Calculated properties

- AgCuAl$_2$ in No. 99: DFT (LDA) lattice constant a 2.770 Å, c lattice constant 7.530 Å, mass density 6.477 g cm⁻³, mean NN distance 2.635 Å, shortest nearest-neighbor distance 2.524 Å
- NbSiAs in No. 129, (100) surface plane, thickness t = 10.5 Å: DFT-r2SCAN average DOS within approximately ±0.2 eV of the Fermi level 0.371 states/eV per atom
- magnesium phosphide (Mg$_3$P$_2$) in No. 164, (11$\bar{2}$0) surface plane, thickness t = 12.4 Å: DFT-HSE06 calculated E$_g$^dir 1.621 eV [experimental value: bulk Mg3P2 (Ia-3): band gap = 1.6 eV (approximate value)]
- BaSrZnAs$_2$ in No. 156, (11$\bar{2}$0) surface plane, thickness t = 4.4 Å: DFT (LDA) CBM depth below vacuum 2.4 eV
- TaSiC2 in R3m, neutral Si-on-Ta antisite, 28-atom cell, from the pure elements: AM05 (remark: doubtful: it includes the strain energy of another functional's geometry) E$_f$ 0.2 eV
- VCrO$_2$Cl$_2$ in No. 25, nanosheet, layer number N = 1: rev-vdW-DF2 magnetization M 0.8 μB/atom
- cubic scandium mononitride, Zr substituting for Sc (ZrSc), site fraction 1/16: DFT-PBE lattice constant a 4.521 Å, average distance from the dopant site to its 6 nearest neighbors 2.243 Å, ΔV$_{atom}$/V$_{atom}$ 0.248 %
- ordered Hf$_{0.5}$Ti$_{0.5}$S$_2$ in No. 65, (010) surface plane, thickness t = 8.4 Å: DFT-r2SCAN mean NN distance 2.359 Å, film thickness (nucleus to nucleus) 7.911 Å, shortest nearest-neighbor distance 2.269 Å
- gallium(III) nitride (GaN), (10$\bar{1}$0) slab, ~14 Å thick, outermost Ga replaced by Al: DFT-PBEsol E$_{vac}$ − E$_{VBM}$ 5.5 eV
- PtNi2 in Immm, (001) surface, 7.7 Å film: DFT-r2SCAN (remark: doubtful: it includes the strain energy of another functional's geometry) surface energy γ 2.2 J m-2
- BaSrTiSnO$_6$ in No. 216, K substituting for Ba (KBa), site fraction 1/4: DFT-PBE calculated largest energy gap near the Fermi level 3.306 eV, calculated energy of the lowest unoccupied state relative to the highest occupied state 0.000 eV
- Pt in Fm-3m, neutral H interstitial, 27-atom cell, from the pure elements: DFT-PBEsol E$_f$ 0.5 eV
- Zr$_3$CN in No. 148, neutral C antisite on the N site (CN), 30-atom simulation cell: DFT-r2SCAN average DOS within approximately ±0.4 eV of the Fermi level 0.587 states/eV per atom
- Ge$_5$Si$_2$C in No. 156, (11$\bar{2}$0) surface plane, thickness t = 5.7 Å: DFT-PBE (remark: doubtful: it includes the strain energy of another functional's geometry) surface energy γ 0.4 J m-2
- NbW$_2$MoSi$_8$ in No. 65: DFT-PBEsol lattice constant a 4.545 Å, unit cell dimension b 7.903 Å, c lattice constant 9.087 Å, mass density 7.949 g cm⁻³, mean NN distance 2.612 Å, shortest nearest-neighbor distance 2.600 Å
- TaRu in R-3m, Sc substituting for Ta, 1 in 16: DFT-PBEsol substitution energy -0.3 eV
- InGa2P2As in Cm: DFT-PBEsol electron effective mass m* 0.06 m₀
- ordered TiPtGe$_{0.5}$Si$_{0.5}$ in No. 160: PET-OMat-S (machine-learned potential) bulk modulus K 158 GPa
- PdPt$_3$Al$_3$Ge in No. 1: MACE-MPA-0 (machine-learned potential) bulk modulus K 156 GPa
- copper(II) oxide (CuO) in No. 131, neutral native O interstitial ($\mathrm{O_{i}}$), 32-atom simulation cell: DFT-r2SCAN average DOS within approximately ±0.4 eV of the Fermi level 0.507 states/eV per atom
- ordered GaTe$_{0.5}$Se$_{0.25}$S$_{0.25}$ in No. 8, nanosheet, thickness of 3 layers: HSE06@PBE calculated E$_g$^dir 1.492 eV
- ordered MnTe$_{0.5}$Se$_{0.5}$ in No. 166, neutral missing Se atom (VSe), 28-atom simulation cell: DFT-PBEsol average nearest-neighbor outward relaxation at the defect site -0.738 Å, maximum displacement of a host atom from its unrelaxed position 0.744 Å
- zirconium dioxide (ZrO$_2$), (010) slab, ~10 Å thick, outermost O replaced by Se: DFT-PBE CBM depth below vacuum 4.6 eV
- InAlO$_3$ in No. 1, Si substituting for Al (SiAl) (6-fold site), site fraction 1/6: DFT-PBE lattice constant a 3.104 Å, unit cell dimension b 6.237 Å, c lattice constant 6.643 Å, average distance from the dopant site to its 6 nearest neighbors 1.863 Å, ΔV$_{atom}$/V$_{atom}$ 0.550 %
- AgCuI$_2$ in No. 11, nanosheet, layer number N = 1: HSEsol CBM depth below vacuum 3.0 eV
- 3R-copper indium oxide, neutral In antisite on the Cu site (InCu), 28-atom simulation cell: DFT-PBE average nearest-neighbor outward relaxation at the defect site 0.124 Å, maximum displacement of a host atom from its unrelaxed position 0.195 Å
- Sn$_3$S$_2$Se$_4$ in No. 8, nanosheet, layer number N = 1: PBE+D3(BJ) mean NN distance 2.653 Å, thickness d from the bottommost to the topmost atom 3.264 Å, lattice constant a 3.776 Å, unit cell dimension b 19.58 Å
- fluorite cerium dioxide, (111) surface plane, thickness t = 9.3 Å: DFT-HSE06 E$_{vac}$ − E$_{VBM}$ 7.2 eV [experimental value: CeO2 (Fm-3m): ionisation energy = 7.7 eV (film, (111) face, photoelectron spectroscopy)]
- delta-AuSn in No. 194, (10$\bar{1}$0) surface plane, thickness t = 18.8 Å: DFT (LDA) calculated energy band gap 0.0 eV [experimental value: bulk AuSn (B8_1, P63/mmc): band gap = 0 eV (a metal, no gap)]
- hafnium mononitride (HfN) in No. 71: DFT-PBEsol average DOS within approximately ±0.4 eV of the Fermi level 0.293 states/eV per atom, ħω_p (directional average) 9.368 eV, ρ × λ (directional average) 6.449 10⁻¹⁶ Ω m² [experimental value: HfN (Fm-3m): plasma energy = 7.3 eV (film, 295 K, Drude-Lorentz fit to published optical spectra)]
- Ag$_2$CuIn in No. 156, (11$\bar{2}$0) surface plane, thickness t = 6.0 Å: DFT-r2SCAN (remark: doubtful) average DOS within approximately ±0.2 eV of the Fermi level 0.376 states/eV per atom
- HfVTe$_4$ in No. 10, nanosheet, layer number N = 1: DFT (LDA) magnetization M 0.2 μB/atom